| Compound | Space group | Theory | Result | measured |
|---|---|---|---|---|
| zinc blende ZnSe | F-43m, no. 216 | PBE+D3 | C33 85.5 GPa; C44 38.5 GPa; C66 38.5 GPa | C44 44.1 GPa (cubic ZnS structure) |
| Ga1 Ti2 | P6_3/mmc, no. 194 | BEEF-vdW | lattice parameter a 4.534 Å; cell parameter along the c axis 5.467 Å | a = 4.514 Å (B8_2 (Ni2In type)) |
| hexagonal InGaO3 | P6_3/mmc, no. 194 | r2SCAN meta-GGA | formation enthalpy -2.0 eV per atom | - |
| I1 Sb1 Se1 | Pnma, no. 62 | OFR2 | computed band-gap energy 1.5 eV | optical gap 1.7 eV (from a Tauc plot for direct transitions, at an unstated temperature, by diffuse reflectance, on a powder) |
| chalcopyrite ZnSnAs2 | - | r2SCAN meta-GGA | formation enthalpy -0.3 eV per atom | formation enthalpy -58.6 kJ/mol |
| Nd2Te3 | Pnma | LAK | cell volume per atom 35 Å³ per atom | volume 31.72 Å³/atom (153 K, diffraction) |
| La2 Mg1 O6 Ti1 | P2_1/c, no. 14 | B3LYP | computed band-gap energy 5.2 eV | - |
| diamond-cubic Ge | - | r2SCAN meta-GGA | bulk modulus B_0 72 GPa | bulk modulus 77.2 GPa (isothermal) |